HgZnSSe in P3m1, no. 156, (10-10)-plane biaxial strain: -3.6%, cell clamped out of plane / DFT-PBEsol (remark: doubtful: the gap is so narrow that the bands may be crossed or inverted) / theoretical minimum direct energy gap: 0.052 eV
ordered Ga1.5Al0.5O3 in R32, no. 155 / DFT (LDA) / theoretical minimum direct energy gap: 3.401 eV; vs expt.: Ga1.5Al0.5O3 (alloy, monoclinic beta, C2/m): band gap = 5.15 eV (film, XPS energy loss onset)
B3N2As in P63/mmc, no. 194 / rVV10 (remark: doubtful: the gap is so narrow that the bands may be crossed or inverted) / theoretical minimum direct energy gap: 0.025 eV
NaBiS2 in R-3m, no. 166 / DFT-r2SCAN / theoretical minimum direct energy gap: 1.920 eV; vs expt.: NaBiS2 (alloy, Fm-3m): band gap = 1.4 eV (nanostructure, optical absorption)
Al3P2As in P3m1, no. 156 / GW (G0W0 from LDA) / theoretical minimum direct energy gap: 2.851 eV
AuInI4 in C2/m, no. 12, under 1 GPa / BLYP+D3 (remark: doubtful: the gap is so narrow that the bands may be crossed or inverted) / theoretical minimum direct energy gap: 0.285 eV
orthorhombic ZnSiN2 in Pna21 / DFT-PBE / theoretical minimum direct energy gap: 3.632 eV
ordered Sn0.5Si0.5O2 in I-4m2, no. 119 / GW (G0W0 from PBE) / theoretical minimum direct energy gap: 4.805 eV
ordered Ge1.5Si1.5N4 in P-6, no. 174, (0001) biaxial strain, ε = -3% / HSE06@PBE / theoretical minimum direct energy gap: 5.027 eV
galena (PbS) / DFT-r2SCAN / theoretical minimum direct energy gap: 0.703 eV; vs expt.: smallest direct gap = 0.41 eV (rocksalt, 300 K)
berlinite (AlPO4) / PBE0@PBE / theoretical minimum direct energy gap: 8.475 eV
BiSb3Se3Te3, free-standing 2D crystal, uniaxial ΔL/L_0 = +3% along the in-plane direction orthogonal to a shortest lattice vector / HSE06@PBE / theoretical minimum direct energy gap: 1.376 eV